First-principles data

Experimentally, SnH4 (C2/c) has a = 8.874, b = 4.547, c = 8.757 Å (5 K, neutron powder diffraction, on the paper's own axes).
Q: What does HSE06+D3 give for stannane (SnH4) (C2/c, No. 15) (at a pressure of 2 GPa)?
A: The lattice constant a is 8.397 Å, the lattice constant b is 4.155 Å, the lattice constant c is 8.390 Å, the density is 3.292 g/cm³, the mean distance to the nearest neighbour is 1.700 Å and the shortest distance from H to its first shell of neighbours is 1.700 Å.

Q: What does rev-vdW-DF2 give for barium titanium sulfide (BaTiS3) (C2/m, No. 12)?
A: The formation energy is -1.9 eV/atom.

Q: What does GGA-PBEsol give for TiWC (P31m, No. 157)?
A: The volume is 12 Å³/atom.

Task: estimate the HSE06 hybrid DFT result for In2Al2PAs3 (P-4m2, No. 115).
Answer: lattice constant a 4.128 Å, lattice constant c 11.69 Å, density 4.496 g/cm³ and mean distance to the nearest neighbour 2.502 Å

Q: What does DFT-LDA give for Cu2AuIn (P4/mmm)?
A: The volume is 15 Å³/atom.

Task: estimate the HSE06 hybrid DFT result for Ca3Ga2Sb4 (C2/c, No. 15).
Answer: volume 30 Å³/atom

Q: What does HSE06 hybrid DFT give for CsMg2Cl5 (C2)?
A: The bulk modulus is 5 GPa.

Task: estimate the HSE06 hybrid DFT result for Sc2Ti2O7 (C2/m, No. 12).
Answer: calculated band gap 5.4 eV